Calculations on Ir2Pd in I4/mmm (-4.5% uniaxial strain along [001]) with RPBE yield a calculated electronic band gap of 0.00 eV.
Calculations on paraelectric SnPSe3 in P2_1/c (fixed SnPS3 cell) with HSE06@PBE yield a calculated electronic band gap of 1.75 eV. Experiment gives unstrained SnPSe3 (P21/c) a band gap of 1.73 eV (single crystal).
Calculations on tetragonal ordered CdS0.5Se0.5 in P-4m2 with GW (G₀W₀@PBE) yield a calculated electronic band gap of 1.29 eV.
Calculations on trigonal Hg2ZnCd3SSe5 in P3m1 with DFT-HSE06 yield a calculated electronic band gap of 0.64 eV.
With PBE0, we obtain for tetragonal CdAs2 in I4_122 (+2% (001) biaxial strain) a calculated electronic band gap of 1.68 eV. In experiments on unstrained CdAs2 (I4122), the band gap is 1.0 eV (approximate value, crystalline).
Calculations on rhombohedral Ag2TaNbO6 in R3 with HSE06@PBE yield a calculated electronic band gap of 3.96 eV.
With RPBE, we obtain for tetragonal CeRu2Si2 in I4/mmm ((001) biaxial strain, ε∥ = -1.5%, ε⊥ = 0) a calculated electronic band gap of 0.00 eV. When unstrained CeRu2Si2 (tetragonal, I4/mmm) is measured, the band gap is 0 eV (a metal, no gap).
With HSEsol, we obtain for tetragonal BaCaSn2O6 in P4/mmm a calculated electronic band gap of 2.86 eV.
Calculations on Ruddlesden-Popper Sr2SnO4 in I4/mmm (+0.75% (001) biaxial strain) with HSE06@PBE yield a calculated electronic band gap of 4.06 eV. As measured, unstrained Sr2SnO4 (Cmce) has an optical gap of 4.6 eV (roughly, at an unstated temperature, by optical absorption).
Calculations on L12 PdCu3 in Pm-3m (+1% biaxial strain in the (111) plane) with LDA (VWN) yield a calculated electronic band gap of 0.00 eV. Experiment gives unstrained PdCu3 (Fm-3m) a band gap of 0 eV (a metal, no gap).
Calculations on triclinic ordered MgSe0.75S1.25 in P1 with HSE06@PBE yield a calculated electronic band gap of 1.30 eV.
With HSE06@PBE, we obtain for ferroelectric LiTaO3 in R3c (+2.4% biaxial strain in the (11-20) plane) a calculated electronic band gap of 5.54 eV. Measurements on unstrained LiTaO3 (R3c) find a band gap of 4.8 eV.
Calculations on SnO in Cmc21 (at 1 GPa) with HSE06@PBE yield a calculated electronic band gap of 1.83 eV. When SnO (P4/nmm) at ambient pressure is measured, the band gap is 0.7 eV.
Calculations on monoclinic Ti3SiO8 in C2/m (+1% (001) biaxial strain) with HSEsol yield a calculated electronic band gap of 2.86 eV.
Calculations on PbFCl-type SrFCl with DFT-PBEsol yield a calculated electronic band gap of 5.73 eV.
With DFT (LDA), we obtain for hexagonal KScSiO4 in P6_3 (fixed KAlSiO4 cell) a calculated electronic band gap of 4.28 eV.